DFT results

We ran DFT-PBE on the HfGeO4 (100) surface (space group I-4m2, tetragonal) (7.7 Å film) and found that its calculated smallest direct gap is 2.928 eV.
When the wurtzite BP (10-10) surface (16.6 Å film) is calculated with HSEsol, the calculated smallest direct gap is 2.113 eV. Experimentally, BP (F-43m) has a smallest direct gap of 4.25 eV (film, photo- and electroreflectance).
When an atomically thin sheet of 1T-HfSe2 (space group P-3m1, trigonal) (1 layer) is calculated with DFT-PBEsol, the calculated smallest direct gap is 1.464 eV. In the lab, bulk HfSe2 (1T, P-3m1) shows a smallest direct gap of 2.02 eV (reflectivity).
When SnGeO4 (space group I41md, tetragonal) is calculated with PBEsol+D3, the calculated smallest direct gap is 0.690 eV.